Compound & Symmetry & System & experiment & Method & Remark & Result \\
\hline
orthorhombic potassium tetrathioantimonate & - & (001) biaxial strain, ε = +2% & - & HSE06@PBE & - & theoretical min. direct gap 3.220 eV \\
Ir$_{4}$GeSi$_{3}$ & Pm, No. 6 & - & - & GGA-PBE & - & E$_{f}$ -0.58 eV/atom \\
PbSnSeTe & R3m & on the lattice of CdSnSeTe & - & GGA-PBEsol & - & mean nearest-neighbour distance 2.935 Å; avg. NN distance at the Pb site (6 neighbors) 3.024 Å \\
Ba2GeVS6 & P-3m1 & - & - & GGA-PBEsol & - & cell volume per atom 21.9 Å³ per atom \\
Cu3PS4 & Pc & - & Cu3PS4 (Pmn21): volume 17.52 Å³/atom (diffraction) & PET-OMAD-S (machine-learned potential) & - & cell volume per atom 17.3 Å³ per atom \\
GaInNSb & R3m, No. 160 & (0001) biaxial strain, ε = -1% & - & r2SCAN+D3(BJ) & - & density of states within about 0.2 eV of the Fermi energy 0.172 states/eV per atom \\
zinc-blende SnGe & - & - & - & DFT-LDA & - & transverse elastic wave velocity in the polycrystal 2.525 km s⁻¹; Θ$_{D}$ (elastic) 276.6 K \\
tetragonal SBT & - & at 4 GPa & - & r2SCAN meta-GGA & - & electron effective mass m* 0.44 m₀ \\
GaCdNi$_{4}$Mn$_{2}$ & R$\bar{3}$m, No. 166 & - & - & GGA-PBEsol & - & net spin moment 1.04 μB/atom \\
TiHfSr$_{2}$O$_{6}$ & Pmm2, No. 25 & - & - & GGA-PBE & doubtful: it includes the strain energy of another functional's geometry & E$_{f}$ -3.18 eV/atom \\
BiSb$_{3}$Se$_{2}$Te$_{3}$S & Cm, No. 8 & applied [010]–[100] shear of +2.4% & - & PBE+D3(BJ) & - & mean nearest-neighbour distance 2.864 Å; shortest Se–neighbor distance in the first coordination shell 2.750 Å; longest center-to-vertex distance in the Se coordination polyhedron 2.891 Å \\
perovskite-type Sc$_{3}$BIn & - & - & - & DFT-LDA & - & density of states within about 0.2 eV of the Fermi energy 0.979 states/eV per atom \\
Ge$_{3}$N$_{2}$O$_{3}$ & Cmc2$_{1}$, No. 36 & - & - & GGA-PBE & - & electron effective mass m* 0.17 m₀ \\
HfTiO4 & I41/amd & - & - & BLYP & - & cell volume per atom 12.7 Å³ per atom \\
GaInO$_{3}$ & R3c, No. 161 & (0001) biaxial strain, ε = +0.8% & - & PET-MAD-S 1.6 (machine-learned potential) & without LO-TO splitting & maximum zone-center phonon frequency (no LO-TO splitting) 646 cm^-1 \\
CoFeMg$_{3}$O$_{6}$ & R$\bar{3}$c, No. 167 & - & - & PBE+U & - & net spin moment 0.46 μB/atom \\
SiGe & Ama2, No. 40 & applied [001]–[010] shear of +1.5% & Si0.5Ge0.5 (diamond-type random alloy, Fd-3m): highest zone-centre phonon 490 cm⁻¹ (film, 300 K, Raman scattering) & MACE-MPA-0 (machine-learned potential) & without LO-TO splitting & maximum zone-center phonon frequency (no LO-TO splitting) 397 cm^-1 \\
Sn$_{2}$AuPd$_{2}$Cu & P$\bar{3}$m1, No. 164 & - & - & GGA-PBE & - & cell volume per atom 17.7 Å³ per atom \\
tetragonal rutile vanadium(IV) oxide & - & opposite spins on successive (110) layers & - & r2SCAN meta-GGA & - & density of states within about 0.4 eV of the Fermi energy 0.551 states/eV per atom; maximum atom-resolved spin moment 1.020 Bohr magnetons \\
L12 Rh$_{3}$Hf & - & at 10 GPa & - & GGA-PBEsol & - & frequency of the lowest Γ-point optical mode (negative values denote imaginary frequencies) 149.3 cm^-1 \\
AlIn$_{2}$N$_{3}$ & Immm, No. 71 & cell parameters taken from Sc$_{2}$AlN$_{3}$ & - & GGA-PBEsol & - & mean nearest-neighbour distance 2.105 Å; avg. NN distance at the In site (6 neighbors) 2.222 Å \\
Ga$_{3}$InO$_{6}$ & Cm, No. 8 & - & - & GGA-PBEsol & - & E$_{f}$ -1.87 eV/atom \\
LuYO$_{3}$ & R$\bar{3}$c, No. 167 & - & - & GGA-PBE & - & electron effective mass m* 0.46 m₀ \\
NiCo$_{4}$Fe$_{5}$ & R$\bar{3}$m, No. 166 & - & - & GGA-PBEsol & - & cell volume per atom 11.0 Å³ per atom \\
ZrNbCN & P4/mmm & - & - & CHGNet 0.3.0 (machine-learned potential) & - & frequency of the lowest Γ-point optical mode (negative values denote imaginary frequencies) -31.47 cm^-1 \\
tungsten disulphide & - & 2D sheet, both in-plane lattice constants changed by +0.5% & - & GLLB-SC & - & theoretical min. direct gap 2.334 eV \\
InLi$_{2}$La & Fm$\bar{3}$m, No. 225 & at 0.5 GPa & - & AM05 & - & density of states within about 0.2 eV of the Fermi energy 0.275 states/eV per atom; mean Fermi velocity ⟨v$_{F}$⟩ 3.706 10⁵ m/s \\
AlGa$_{2}$As$_{3}$ & P3m1, No. 156 & (0001) biaxial strain, ε = +2.4% & - & GGA-PBEsol & without LO-TO splitting & maximum zone-center phonon frequency (no LO-TO splitting) 356 cm^-1 \\
Ta3VS10 & P-4 & - & - & GGA-PBEsol & doubtful & electron effective mass m* 1.04 m₀ \\
InAg & Imma, No. 74 & - & - & PET-MAD-S 1.6 (machine-learned potential) & doubtful: it relaxed to a cell whose proportions differ from the given one's by over 8% & cell volume per atom 20.6 Å³ per atom \\
Cu2InAlO4 & P-3m1 & - & - & GW (G0W0 from PBE) & - & theoretical band-gap energy 1.73 eV \\
PbGe9 & Imm2 & - & - & GGA-PBE & - & bulk modulus B$_{0}$ 53 GPa \\